trigonal Ga3AlN3P (space group P3m1), +1.5% biaxial strain in the (0001) plane
functional: PBE
average volume per atom: 14.0 Å3/atom

TiMoN2 (space group P-6)
functional: PBEsol
average volume per atom: 10.3 Å3/atom

hexagonal ordered Ge0.5Si0.5O2 (space group P63), -1.5% biaxial strain in the (0001) plane
functional: MACE-MPA-0 (machine-learned potential)
average volume per atom: 16.7 Å3/atom

hexagonal ordered Cs0.5Li0.5Te (space group P63/mmc), at 1.5 GPa
functional: SevenNet-0+D3(BJ) (machine-learned potential)
remark: doubtful: it relaxed to a cell whose proportions differ from the given one's by over 8%
average volume per atom: 33.9 Å3/atom

orthorhombic HfNb3O8 (space group Immm), +2.4% biaxial strain in the (010) plane
functional: r²SCAN
average volume per atom: 12.4 Å3/atom

HfTiN (space group Pm)
functional: r²SCAN
average volume per atom: 13.8 Å3/atom

Ta3V7Ge6 (space group P-62m), +1.5% biaxial strain in the (10-10) plane
functional: PBE
average volume per atom: 15.3 Å3/atom

Pd2AgCu (space group Fm-3m)
functional: PBEsol
average volume per atom: 14.4 Å3/atom

orthorhombic ordered Zr0.25Ti0.75O2 (space group Cmmm)
functional: PET-OMat-S (machine-learned potential)
average volume per atom: 11.3 Å3/atom

PbCdTe2 (space group P-4m2)
functional: LAK
average volume per atom: 43.8 Å3/atom

monoclinic CoPd3GeSi3 (space group Pm), at 2 GPa
functional: PBE
average volume per atom: 14.4 Å3/atom

rhombohedral TiHfCN (space group R3m), -0.5% uniaxial strain along [11-20]
functional: PET-MAD-S 1.6 (machine-learned potential)
average volume per atom: 11.0 Å3/atom

tetragonal GeZnO2 (space group P4mm), at 6 GPa
functional: LDA
average volume per atom: 12.0 Å3/atom

MgZnO2 (space group P3m1)
functional: vdW-DF-cx
average volume per atom: 12.1 Å3/atom

TaNbO5 (space group P1)
functional: r²SCAN
average volume per atom: 12.8 Å3/atom

tetragonal BaSnZr2O6 (space group I-42m)
functional: PBE
average volume per atom: 14.6 Å3/atom

monoclinic Pt2AuAg (space group C2/m)
functional: PET-OMat-S (machine-learned potential)
average volume per atom: 16.5 Å3/atom

hcp titanium
functional: PBEsol
average volume per atom: 16.7 Å3/atom
measured: volume = 17.66 Å³/atom (diffraction)

monoclinic Sr4MnFeO6 (space group Cc)
functional: PBE+U
average volume per atom: 15.9 Å3/atom

monoclinic ordered In0.75Ga0.25P0.5As0.5 (space group Cm)
functional: PBEsol
average volume per atom: 25.3 Å3/atom

inverse perovskite Sc3InN, +1% biaxial strain in the (001) plane
functional: PBEsol
average volume per atom: 17.5 Å3/atom
measured: unstrained Sc3InN (Pm-3m): volume = 17.60 Å³/atom (diffraction)

trigonal PdNi3Si2 (space group P-3m1)
functional: SevenNet-0 (machine-learned potential)
average volume per atom: 11.8 Å3/atom

trigonal ordered Hg0.75Zn0.25Se (space group P3m1)
functional: PET-OMAD-S (machine-learned potential)
average volume per atom: 27.1 Å3/atom

CsCl-type IrGa (space group Pm-3m)
functional: SevenNet-0 (machine-learned potential)
average volume per atom: 14.4 Å3/atom
measured: volume = 13.55 Å³/atom (diffraction)